TlLi₃Cl₆ (No. 12) by HSE06 hybrid DFT → calculated minimum direct band gap 3.71 eV
calcium indate (No. 227) by HSE06 hybrid DFT → calculated minimum direct band gap 3.58 eV, crystal density 5.57 g/cm^3, decomposition energy (negative if stable) -21 meV per atom; vs experiment: CaIn2O4 (orthorhombic, Pnma): band gap = 3.88 eV (powder, diffuse reflectance)
spinel cobalt gallate by HSE06 hybrid DFT → calculated minimum direct band gap 3.74 eV
TmTlTe₂ (No. 166) by HSE06 hybrid DFT (remark: 4f levels left out) → calculated minimum direct band gap 2.07 eV, calculated band gap including spin-orbit coupling 0.85 eV
SnIn₂ZnO₆ (No. 146) by HSE06 hybrid DFT → calculated minimum direct band gap 3.05 eV, calculated band gap including spin-orbit coupling 3.02 eV
VNiO₄ (No. 12) by r2SCANh → calculated minimum direct band gap 1.30 eV, crystal density 4.39 g/cm^3
K3BiO4 (P2/c) by r2SCAN meta-GGA → calculated minimum direct band gap 1.65 eV, calculated band gap including spin-orbit coupling 1.55 eV
ordered In₀.₇₅Al₀.₂₅P (No. 215) by r2SCANh → calculated minimum direct band gap 2.21 eV, crystal density 4.26 g/cm^3, decomposition energy (negative if stable) 10 meV per atom; vs experiment: In0.75Al0.25P (alloy, P63mc): band gap = 2.05 eV (nanostructure, 300 K, cathodoluminescence)
Ag2ZnSnS4 (I-42m) by HSE06 hybrid DFT → calculated minimum direct band gap 1.34 eV, calculated band gap including spin-orbit coupling 1.33 eV
monoclinic bismuth scandate by HSE06 hybrid DFT → calculated minimum direct band gap 4.03 eV, calculated band gap including spin-orbit coupling 3.59 eV
langasite-type HfGa₅La₃O₁₄ by HSE06 hybrid DFT → calculated minimum direct band gap 5.61 eV, calculated band gap including spin-orbit coupling 5.57 eV
PbTi2O6 (Pbcn) by HSE06 hybrid DFT → calculated minimum direct band gap 3.38 eV, calculated band gap including spin-orbit coupling 3.32 eV
Au₂SrSiSe₄ (No. 23) by HSE06 hybrid DFT → calculated minimum direct band gap 1.73 eV, calculated band gap including spin-orbit coupling 1.30 eV
MgCl₂·H₂O (No. 62) by HSE06 hybrid DFT → calculated minimum direct band gap 7.07 eV
MgB2O4 (Pbcn) by HSE06 hybrid DFT → calculated minimum direct band gap 7.34 eV, crystal density 2.63 g/cm^3, decomposition energy (negative if stable) 77 meV per atom
ZnLu₂BaO₅ (No. 62) by HSE06 hybrid DFT → calculated minimum direct band gap 4.65 eV